First-principles data

compound; space group; case; functional; remark; result; expt.
cubic Mn3Ga; Fm-3m; -; HSE06; -; "density of states within about 0.2 eV of the Fermi level 0.317 states/eV per atom; spin polarisation near the Fermi level -7.65 %; largest spin moment on one atom 4.427 μB"; Mn3Ga (I4/mmm): ordered moment = 2 μB (powder, for Mn, neutron diffraction)
NaLiMg2I6; Cm; -; PET-MAD-S 1.6 (machine-learned potential); -; volume 37.2 Å³/atom; -
CsLiMgO2; C2/m; -; LDA; -; formation energy -2.29 eV/atom; -
TiV3C2P2; P3m1; -; r2SCAN; -; calculated band gap 0.00 eV; -
MgZn2STeSe; C2; -; MGGAC; -; electron effective mass 0.23 m_e; -
AgPt3; Pmmm; -; PET-OMAD-S (machine-learned potential); -; "shear modulus (Hill average) 52.71 GPa; Young's modulus (Hill average) 146.2 GPa; Poisson's ratio (Hill average) 0.387; longitudinal speed of sound in a polycrystal 3.899 km/s; transverse speed of sound in a polycrystal 1.676 km/s; elastic Debye temperature 226.9 K"; -
HfSe2; R-3m; at 4 GPa; r²SCAN+D3(BJ); -; volume 23.4 Å³/atom; -
Sc3RhAl3Si2; P-62m; -; PBEsol+DMFT; -; "largest lasting moment of a d shell in the paramagnet 0.000 μB; largest instantaneous moment of a d shell 1.139 μB; mass enhancement of the quasiparticles 1.010"; -
Mg4MoTeO10; Amm2; -; r2SCAN; -; "hole mass (harmonic mean over directions) 2.000 m_e; highest zone-centre vibration of the computed cell 850.3 cm⁻¹"; -
LiCuSc2S4; I-42m; -; SevenNet-0 (machine-learned potential); -; "shear modulus (Hill average) 15.18 GPa; Young's modulus (Hill average) 41.31 GPa; elastic constant C11 62.67 GPa; elastic constant C12 45.77 GPa; elastic constant C13 41.63 GPa; elastic constant C33 62.47 GPa"; -
ZnH4O2Br2; C2/m; -; GW (G₀W₀@r²SCAN); -; calculated band gap 6.05 eV; -
Rb2Zn2OSe2; C2/m; +1% uniaxial strain along [100]; PBEsol; -; volume 23.6 Å³/atom; -
Ti2CuNi3Al2; P-4m2; -; HSE06; -; volume 12.7 Å³/atom; -
SnGe2N4; Imma; +1.5% biaxial strain in the (010) plane, other dimensions held; r²SCANh; -; calculated band gap 1.69 eV; -
cubic InN; -; +1.2% biaxial strain in the (001) plane; PBEsol; -; volume 15.6 Å³/atom; unstrained InN (P63mc): volume = 15.39 Å³/atom (diffraction)
Nb2Ti2CN3; P2/m; -; r2SCAN; -; "density 6.791 g/cm³; mean distance to the nearest neighbour 2.158 Å; lattice constant a 5.175 Å; lattice constant b 2.995 Å; lattice constant c 5.293 Å; β of the conventional cell 90.16 °"; -
TaV2N3; P31m; -; vdW-DF2; -; formation energy -0.85 eV/atom; -
LaRh2Zn3; P6/mmm; +1% uniaxial strain along [1-100]; HSE06; -; volume 17.8 Å³/atom; -
Ti3VNiZn; Imm2; -; LDA; doubtful: it includes the strain energy of another functional's geometry; energy of mixing from Ti4NiZn and V4NiZn in the P4/mmm structure 52.60 meV/atom; -
Cu2ZnCl4; P-42m; -; LDA (VWN); -; hole mass (harmonic mean over directions) 1.590 m_e; -
LiMg; P-6m2; -; vdW-DF; -; "density of states within about 0.2 eV of the Fermi level 0.478 states/eV per atom; Drude plasma energy (mean over directions) 7.061 eV; Drude plasma energy (in the basal plane) 7.499 eV; Drude plasma energy (along c) 6.090 eV; resistivity times mean free path, ρλ (mean over directions) 9.366 10⁻¹⁶ Ω m²; resistivity times mean free path, ρλ (in the basal plane) 8.316 10⁻¹⁶ Ω m²"; -
LaTi2Ga2; I4/mmm; on the lattice of LaSc2Ga2; HSE06; -; magnetic moment 0.60 μB/atom; -
Lu2Pt2Al; Immm; -; SevenNet-l3i5 (machine-learned potential); -; lowest optical phonon at the zone centre (negative if imaginary) 52.20 cm⁻¹; -
LaRuRhAs2; I-4m2; on the lattice of CaRuRhAs2; HSE06; -; calculated band gap 0.00 eV; -